First-principles data

- YLuAu4O8 (I-4): SevenNet-l3i5 (machine-learned potential) mean atomic volume 13.0 Å^3/atom
- Ni5Ag3In4 (P3m1): DFT (LDA) (remark: doubtful: it includes the strain energy of another functional's geometry) formation enthalpy 0.08 eV/atom
- LiNbCoAl (F-43m): PET-OMat-S (machine-learned potential) compression modulus 140 GPa
- PbCdSe2 (C2/m): DFT-r2SCAN density 7.579 g/cm3, mean nearest-neighbour (NN) spacing 2.910 Å, length of lattice vector a 13.86 Å, unit cell dimension b 4.190 Å, c-axis length 7.312 Å, angle between the a and c axes of the conventional cell 99.87 degrees
- Ca2CoRh3 (R-3m): DFT (LDA) (remark: doubtful: it includes the strain energy of another functional's geometry) formation enthalpy -0.31 eV/atom
- Ga5Al3As8 (R3m): DFT-PBEsol formation enthalpy -0.36 eV/atom
- NiAgGa4 (P4/mmm), -3% uniaxial strain along [001], other dimensions held: BEEF-vdW (remark: doubtful) strain-induced change in total energy 4.744 meV per atom
- CuAu5In2 (Pmm2): MACE-MPA-0 (machine-learned potential) formation enthalpy -0.10 eV/atom
- Zn6SSe4Te (P3m1): Stillinger-Weber (force field) c44 27.87 GPa, isotropic Poisson ratio (VRH) 0.317, polycrystalline longitudinal sound velocity 4.921 km/s, polycrystalline transverse sound velocity 2.546 km/s, θD from the mean sound velocity 296.6 K
- defect chalcopyrite cobalt thiogallate, spins up-up-down: DFT-HSE06 net magnetic moment μ 0.14 μB per atom
- Nb7Ru (Im-3m), +3% uniaxial strain along [001]: GFN1-xTB (tight binding) mean atomic volume 18.2 Å^3/atom
- Zr2Ru3PtSi2Ge (Amm2): WC calculated bandgap energy 0.00 eV
- HfPtVS6 (P312): HSE06+D3(BJ) net magnetic moment μ 0.11 μB per atom
- Pd4InSn2Sb (Pmm2), on the lattice of Ni4InSn2Sb: DFT-HSE06 calculated bandgap energy 0.00 eV
- γ-MoNi3, +1.2% biaxial strain in the (010) plane: DFT-PBEsol mean atomic volume 11.6 Å^3/atom [experiment: unstrained MoNi3 (Pmmn): volume = 11.90 Å³/atom (diffraction)]
- Cu2Ga2Sn (P-3m1): DFT-r2SCAN near-Fermi-level density of states (DOS, window half-width ≈ 0.2 eV) 0.323 states/eV per atom